Crystal	Space group	System	Method	Result	lab value
bismuth selenobromide	#186	-	r2SCAN+rVV10	computed smallest direct gap 1.60 eV; computed energy gap including spin-orbit interaction 0.76 eV	BiSeBr (Pnma): smallest direct gap = 1.54 eV (film, room-temperature photoluminescence peak), optical gap = 1.5 eV (light polarised E parallel to c)
BiPb3Pt	#136	(210) slab, terminated by Pb over 2 Pb, Bi, a half-occupied layer of Pb, Bi, Pt, Pt, a half-occupied layer of Pb and Bi	r2SCAN+rVV10	WF 3.90 eV	-